DFT results

Crystal, Symmetry, Case, Theory, Remark, Result, measured
Si2GeSn, P3m1, -0.8% uniaxial strain along [11-20], PET-MAD-S 1.6 (machine-learned potential), -, average volume per atom 24.2 Å³ per atom, -
rock-salt tin antimonide, -, +0.8% equibiaxial strain in (001), PBE+D3(BJ), -, D(E) averaged from about 0.2 eV below to about 0.2 eV above EF 0.456 states/eV per atom; mean carrier speed at the Fermi energy 13.33 10⁵ m/s; E(ε) − E(0) 1.773 meV atom⁻¹; average in-plane stress (σxx + σyy)/2 (tensile > 0) 1.168 GPa, -
ordered Ge0.5Si0.5O2, I-4, -, DFT-LDA, -, average volume per atom 14.9 Å³ per atom, -
ordered In0.5Ga0.5AlO3, Cm, -1.5% equibiaxial strain in (100), SevenNet-l3i5 (machine-learned potential), -, E(ε) − E(0) 4.167 meV atom⁻¹; average in-plane stress (σxx + σyy)/2 (tensile > 0) -4.021 GPa, -
ordered Sn0.2Si0.8C, R3m, +1.5% equibiaxial strain in (0001), GFN1-xTB (tight binding), -, calculated minimum direct energy gap 2.671 eV, -
GeSi2N4, Pm, "biaxially strained by +1.6% in the (001) plane, cell otherwise fixed", GFN1-xTB (tight binding), -, orientationally averaged effective hole mass (harmonic average) 1.954 m0; E(ε) − E(0) 6.828 meV atom⁻¹; average in-plane stress (σxx + σyy)/2 (tensile > 0) 5.696 GPa, -
GaAlO3, R-3, R-3 order with 62% unlike pairs, PBE0@PBE, -, calculated E_gap 6.46 eV, "GaAlO3 (alloy, R-3c): band gap 6.45 eV (film, XPS energy-loss onset)"
T1-pentamolybdenum trisilicide, -, +1.5% equibiaxial strain in (110), GGA-PBEsol, -, (110) out-of-plane strain -1.022 %, -
ScLaTe3, P3m1, lattice fixed to that of LaAlTe3, LDA+SOC, -, effective mass of electrons 2.40 m0, -
aluminium nitride, -, +2.4% equibiaxial strain in (11-20), PET-OMat-S (machine-learned potential), -, average volume per atom 11.0 Å³ per atom, unstrained AlN (P63mc): volume 10.43 Å³/atom (diffraction)
ordered In0.5Al0.5Sb, P-4m2, -, GW (G0W0 from PBE), -, calculated minimum direct energy gap 0.784 eV, -
AlCuAg, P3m1, at a pressure of 3 GPa, GGA-PBEsol, without LO-TO splitting, top zone-centre optical mode 309 1/cm, -